Crystal, Symmetry, Case, Theory, Remark, Result, experiment
GaAl2Sb3, P3m1, -, PET-MAD-S 1.6 (machine-learned potential), -, V/N 29.3 A^3/atom, -
TaTi2C2Si, P3m1, +4.5% shear strain between [1-100] and [11-20], DFT (PBEsol), "doubtful: the average over energy may be far from the value at the Fermi level itself, and can even change the other way", "near-Fermi-level density of states (DOS, window half-width ≈ 0.4 eV) 0.326 states/eV per atom", -
B2 MgAg, Pm-3m, +3% uniaxial strain along [110], EAM (force field), without LO-TO splitting, top zone-centre optical mode 243 cm-1, -
ordered MoSe1.5Te0.5, P3m1, -1.6% biaxial strain in the (0001) plane, GW (G0W0 from PBE), -, "calculated direct gap Eg,dir 1.507 eV", "MoSe1.5Te0.5 (alloy, P63/mmc): optical gap = 1.42 eV (1 layer, photoluminescence peak)"
ordered Hf0.5Ti0.5O2, Pc, "-2.4% biaxial strain in the (001) plane, other dimensions held", PET-OMat-S (machine-learned potential), -, lowest ω_opt(Γ) (< 0 if imaginary) 125.6 cm-1, -
MgSeO4, Cmcm, -, MACE-MPA-0 (machine-learned potential), -, V/N 12.8 A^3/atom, -
SrMgOS, R3m, -, DFT (PBE), -, calculated bandgap 2.38 eV, -
Hf2Pd, I4/mmm, -, r2SCAN meta-GGA, -, V/N 19.3 A^3/atom, volume = 19.48 Å³/atom (diffraction)
Ag2CuSn, P3m1, at 2.5 GPa, vdW-DF-C09, -, V/N 17.2 A^3/atom, -
Ge3Si5, Pm, -, DFT-LDA, -, "calculated direct gap Eg,dir 0.367 eV", -
antifluorite K2O, -, +1.6% uniaxial strain along [111], DFT (PBEsol), -, V/N 21.4 A^3/atom, unstrained K2O (Fm-3m): volume = 22.22 Å³/atom (diffraction)
ordered Sn0.25Ge0.25Si0.5O2, Pm, -2.25% biaxial strain in the (100) plane, HSE06@PBE, -, "calculated direct gap Eg,dir 4.665 eV", -